Simulation summary

Compound; Space group; Case; Theory; Remark; Result; experimental value
Ru2Co2Cu; I4mm; -; PBEsol; -; bulk modulus K 252 GPa; -
Nb5Se4; I4/m; shear strain of +1.5% between the [001] and [100] directions; HSE06; -; calculated E_gap 0.00 eV; unstrained Nb5Se4 (I4/m): band gap 0 eV (a metal, no gap)
CaMn2O5; Pmmn; uniaxial strain ∥ [001]: +1%; M06-SX; -; calculated E_gap 1.96 eV; -
Rb2NaTa3S9; P-3m1; -; TM; doubtful: it includes the strain energy of another functional's geometry; formation energy per atom -1.02 eV atom⁻¹; -
TiRhCo2; P4/mmm; -; SevenNet-l3i5 (machine-learned potential); -; "modulus of rigidity (Hill average) 54.85 GPa; E_Hill 149.5 GPa; single-crystal elastic constant C11 252.6 GPa; single-crystal elastic constant C12 196.1 GPa; single-crystal elastic constant C13 143.7 GPa; single-crystal elastic constant C33 201.5 GPa"; -
ScNiTiSi2; C2/m; -; r2SCAN; -; formation energy per atom -0.85 eV atom⁻¹; -
CoIn; Pm-3m; -; vdW-DF-cx; -; magnetic moment 0.15 μB/atom; -
Ru3Ga; Fm-3m; -; BEEF-vdW; -; magnetic moment 0.37 μB/atom; -